CuAl₂Ru₂ [P4/m, No. 83] | r²SCAN | formation enthalpy: -0.5 eV/atom
AgAl₃As₂Se₂ [P4̄m2, No. 115] | GGA-PBEsol | formation enthalpy: -0.5 eV/atom
CsRbTlSb [Imm2, No. 44] | MS-B86bl (remark: doubtful: it includes the strain energy of another functional's geometry) | formation enthalpy: -0.3 eV/atom
TiVO4 [I41md] | r2SCAN+D3(BJ) (remark: doubtful: it includes the strain energy of another functional's geometry) | formation enthalpy: -3.0 eV/atom
ZrO₂I₂ [P1̄, No. 2] | r2SCAN+D3(BJ) | formation enthalpy: -1.6 eV/atom
YPd2Au8 [C2/m] | r2SCAN+rVV10+SOC (remark: doubtful: it includes the strain energy of another functional's geometry) | formation enthalpy: -0.3 eV/atom
TaPd₃ [P6₃/mmc, No. 194] | vdW-DF3-opt2 | formation enthalpy: -0.5 eV/atom [lab value: TaPd3 (I4/mmm): formation enthalpy -144.4 kJ/mol (direct synthesis calorimetry at 1473 K)]
Cu3NiAl6 [Amm2] | HSE | formation enthalpy: -0.2 eV/atom
WPt₄Cu₃ [I4/mmm, No. 139] | GGA-PBEsol | formation enthalpy: -0.2 eV/atom
Ru₂Rh₃Pt₄ [C2/m, No. 12] | r2SCAN+SOC (remark: doubtful: it includes the strain energy of another functional's geometry) | formation enthalpy: 0.0 eV/atom
Sn₄BiAsP [P2₁/m, No. 11] | PBEsol+D3(BJ) (remark: doubtful: it includes the strain energy of another functional's geometry) | formation enthalpy: -0.1 eV/atom
AlSnS2 [I4/mcm] | HSE (remark: doubtful: it includes the strain energy of another functional's geometry) | formation enthalpy: -0.8 eV/atom
La₂S₃ [Fddd, No. 70] | PET-OMat-S+D3(BJ) (machine-learned potential) | formation enthalpy: -2.2 eV/atom [lab value: La2S3 (phase not stated): formation enthalpy -289 kcal/mol (298 K)]
AgHg2GaS2Se2 [Cm] | GGA-PBEsol | formation enthalpy: -0.3 eV/atom
Mg₃RhAg₂ [P4/mmm, No. 123] | GGA-PBEsol | formation enthalpy: -0.3 eV/atom
InAl₄AsP₄ [Imm2, No. 44] | r²SCAN | formation enthalpy: -0.6 eV/atom
Cs₂NbI₆ [Fm3̄m, No. 225] | PET-OMAD-S (machine-learned potential) | formation enthalpy: -1.1 eV/atom
Cs2VOF5 [I4mm] | AM05 | formation enthalpy: -3.0 eV/atom
ZrAuGe2 [P4/nmm] | HSE (remark: doubtful: it includes the strain energy of another functional's geometry) | formation enthalpy: -0.5 eV/atom
La₃NTe₃ [C2/m, No. 12] | r2SCAN+D3(BJ)-ATM | formation enthalpy: -1.9 eV/atom
Mg₆In₂Ga [P6̄2m, No. 189] | PET-OMat-S (machine-learned potential) | formation enthalpy: -0.1 eV/atom
Cs₃Bi₃S₃TeSe₂ [Cm, No. 8] | r2SCAN+rVV10 (remark: doubtful: it includes the strain energy of another functional's geometry) | formation enthalpy: -0.9 eV/atom
Sr₃CaGe₂O₈ [Amm2, No. 38] | HSE | formation enthalpy: -2.5 eV/atom
K₂UO₄ [I4/mmm, No. 139] | HSE | formation enthalpy: -2.8 eV/atom [lab value: formation enthalpy -1921.3 kJ/mol (298 K)]